At the r2SCAN level, Li2AgF4 in C2/c shows a net magnetic moment μ of 0.00 Bohr magnetons per atom.

According to r2SCAN, LiNiH2 in R-3m has an E_f of -0.21 eV/atom.

At the PBEsol, harmonic level, RbCdSb in P-6m2 (element: Rb) shows a minimum PBEsol ω_opt at Γ (< 0 if imaginary) of 46 1/cm, an ω_max(Γ) (PBEsol, no NAC) of 165 1/cm, a PBEsol-calculated frequency of the lowest-lying cell-doubling phonon (negative for an unstable mode) of 28 1/cm, a PBEsol frequency of the most unstable phonon mode (negative, or 0 if no mode is unstable) of 0 1/cm, a maximum phonon frequency (PBEsol) of 174 1/cm and a mean vibrational frequency calculated with the PBEsol functional of 82 1/cm.

At the PBEsol+DMFT at 600 K level, CrSbS3 (chromium antimony trisulfide) in Pnma (double counting: following, kelvin: 600) shows a magnetic-ion contribution to the states at the poorer edge of that gap of 49 %.

According to r2SCAN, Cs2KCeCl6 in Fm-3m has a maximum on-site magnetic moment of 0.99 Bohr magnetons, a volume magnetization μ_0M of 0.03 T and an energy by which FM order is favored over the best competing order of 0.0 meV per magnetic atom.

According to HSE06, Tl2Cu2SnSe4 in Fmm2 has a computed smallest valence-to-conduction band separation at the same k-point of 1.01 eV.

At the HSE06 level, Li2BaHfSi2O8 in P312 shows a computed smallest valence-to-conduction band separation at the same k-point of 4.09 eV, a theoretical density of 5.28 g cm⁻³ and a decomposition energy ΔE_d (compound minus competing phases) of 196 meV per atom.

At the r2SCAN level, BaPtIn4 in Cmcm shows a theoretical density of 8.45 g cm⁻³, a decomposition energy ΔE_d (compound minus competing phases) of 18 meV per atom, an atomisation energy per atom of 3.50 eV/atom and a Fermi-level density of states of 0.34 per eV per atom.

At the LDA level, IrAl3 in P63/mmc (compare: elements) shows a computed Kohn–Sham gap in the local-density approximation (LDA) of 0.00 eV.

According to PBE, KBeP in P6_3/mmc has a net magnetic moment μ of 0.00 Bohr magnetons per atom.

According to PBE, CrRu2Ir5 in Cmmm has a computed E_gap of 0.00 eV.

According to HSE06, SrAuO2I in Cmcm has a computed E_gap of 2.51 eV.

Experimentally, FeCrO3 (alloy, R-3c) has a band gap of 1.67 eV (diffuse reflectance at room temperature). According to G0W0@HSE06, FeCrO3 in R-3 has a minimum spin-conserving direct band gap (HSE06+G0W0) of 3.16 eV, an exchange splitting of the conduction band minimum from G0W0 on top of HSE06 of 2.12 eV, a HSE06+G0W0 band gap of 3.11 eV and a VBM exchange splitting ΔE_ex (G₀W₀/HSE06) of 0.97 eV.

According to HSEsol, AlSi3As in Cc has an E_f of -0.03 eV/atom.

According to r2SCAN, LiMn2CuAs2 in P4/nmm has a theoretical density of 5.65 g cm⁻³, an atomisation energy per atom of 3.37 eV/atom and a Fermi-level density of states of 0.19 per eV per atom.

According to HSE06, KAs2BrCl6 in Ima2 has a computed E_gap of 4.09 eV.